With r²SCAN+rVV10, we obtain for C17H23 (space group P-3) a ΔEf of -0.16 eV per atom.

With r²SCAN, we obtain for Ag5CrF8 (space group Pnnm) a ΔEf of -1.72 eV per atom.

With r²SCAN, we obtain for LaSiAsO6 (space group P312) a ΔEf of -2.65 eV per atom.

With r²SCAN, we obtain for TiMo2Al5Si (titanium molybdenum aluminum silicide) (space group C2) a ΔEf of -0.28 eV per atom.

Calculations on Mo35C4 (molybdenum carbide) (space group I4/mmm) with r²SCAN yield a ΔEf of 0.03 eV per atom.

With r²SCAN, we obtain for AgSrAsS3 (space group Pmn21) a ΔEf of -0.94 eV per atom.

With r²SCAN, we obtain for AuTa36Si17C18 (space group P-6m2) a ΔEf of -0.56 eV per atom.

Calculations on Li3As4O12 (space group C2/m) with r²SCAN+rVV10 yield a ΔEf of -1.45 eV per atom.

Calculations on WCrAs4 (tungsten chromium arsenide) (space group C2/m) with r²SCAN yield a ΔEf of -0.12 eV per atom.

With r²SCAN+rVV10, we obtain for Cs4CaI6 (cesium calcium iodide) (space group R-3c) a ΔEf of -1.82 eV per atom.

Calculations on Ni2Ga2Si (space group P-3m1) with r²SCAN yield a ΔEf of -0.40 eV per atom.

Calculations on NiRh2S4 (space group Fd-3m) with r²SCAN yield a ΔEf of -0.59 eV per atom.

Calculations on Be3WN4 (space group P-3m1) with r²SCAN yield a ΔEf of -0.95 eV per atom.

With r²SCAN+rVV10, we obtain for PdSnF8 (space group P-1) a ΔEf of -2.00 eV per atom.

Calculations on LiAlO2 (lithium aluminum oxide) (space group Fd-3m) with r²SCAN yield a ΔEf of -2.96 eV per atom. In the lab, LiAlO2 (P41212) shows a formation enthalpy of -1188 kJ/mol (298.15 K, isoperibol solution calorimetry).

Calculations on PtSi15O32 (space group C2/m) with r²SCAN0 yield a ΔEf of -2.73 eV per atom.

With HSE, we obtain for pyrochlore V2Y2O7 a ΔEf of -3.16 eV per atom.

With r²SCAN, we obtain for Ca2RuO4 (calcium ruthenium oxide) (space group P21/c) a ΔEf of -2.38 eV per atom.

With r²SCAN+U, we obtain for NiCoSn2O6 (nickel cobalt tin oxide) (space group R-3) a ΔEf of -1.63 eV per atom.

Calculations on InCuSeS (space group I212121) with r²SCAN yield a ΔEf of -0.59 eV per atom.

With r²SCAN, we obtain for BeRb2SiO4 (space group F-43m) a ΔEf of -2.63 eV per atom.

Calculations on HoBeSi (space group P63/mmc) with r²SCAN yield a ΔEf of -0.70 eV per atom.

Calculations on Pt3AuPb4 (space group P-3m1) with r²SCAN yield a ΔEf of -0.25 eV per atom.

With r²SCAN, we obtain for Hf6BiN2 (hafnium bismuth nitride) (space group C2221) a ΔEf of -0.98 eV per atom.